[r²SCAN] mullite-type Al4Bi2O9: V/N = 11.9 Å3/atom [experiment: volume 11.90 Å³/atom (diffraction)]
[r²SCAN] Au2Cs2STe in #25: V/N = 38.5 Å3/atom
[r²SCAN] MoNaO6Ta in #146: V/N = 12.7 Å3/atom
[r²SCAN] sodium orthoniobate (Na3NbO4) in #186: V/N = 15.7 Å3/atom [experiment: Na3NbO4 (C2/m): volume 12.25 Å³/atom (300 K, diffraction)]
[r²SCAN] AlO4RbTi in #8: V/N = 18.4 Å3/atom
[r²SCAN+rVV10] AgAu3O6 in #88: V/N = 13.0 Å3/atom
[r²SCAN] WBeB in P63/mmc: V/N = 9.2 Å3/atom
[r²SCAN] potassium cuprate(III) (KCuO2) in #63: V/N = 17.3 Å3/atom [experiment: volume 17.33 Å³/atom (diffraction)]
[r²SCAN] Pt2Y in #63: V/N = 19.3 Å3/atom [experiment: Pt2Y (Fd-3m): volume 18.34 Å³/atom (diffraction)]
[r²SCAN] BeMn2 in #140: V/N = 11.7 Å3/atom
[r²SCAN] Al3Ga3O12Sr4Te in #218: V/N = 18.7 Å3/atom
[r²SCAN] Ba6CSn2 in #225: V/N = 38.6 Å3/atom
[r²SCAN] Pd2HgTl in Fm-3m: V/N = 18.2 Å3/atom
[HSE06] wurtzite-stannite CdCu2S4Si: V/N = 19.5 Å3/atom [experiment: volume 19.24 Å³/atom (diffraction)]
[r²SCAN] Rh2TcW in #123: V/N = 14.2 Å3/atom
[r²SCAN+rVV10] Na3SbTe4 in I-43m: V/N = 31.8 Å3/atom